Cr2OSI2 (#25) was studied in GGA-PBEsol, where its net magnetic moment equals 1.00 μB/atom.

Within BLYP, L10 FeNi (#123) is found to have a net magnetic moment of 1.59 μB/atom. Experiment gives Fe0.5Ni0.5 (alloy, Fm-3m) a saturation moment per atom of 1.65 μB (magnetisation).

Within r²SCAN, FeSnVO6 (P42nm) is found to have a net magnetic moment of 0.00 μB/atom.

HgMnSSe (#160) (on the lattice of CdMnSSe) was studied in PBE+rVV10L, where its net magnetic moment equals 0.00 μB/atom.

Within PBE+U, BaCrSi3O9 (#188) is found to have a net magnetic moment of 0.00 μB/atom.

Within rev-vdW-DF2, FeNiCl4 (#12) is found to have a net magnetic moment of 1.00 μB/atom.

Fe11Ni (#187) was studied in r²SCAN, where its net magnetic moment equals 2.53 μB/atom.

ScCr2C2 (#70) was studied in GGA-PBE, where its net magnetic moment equals 0.00 μB/atom.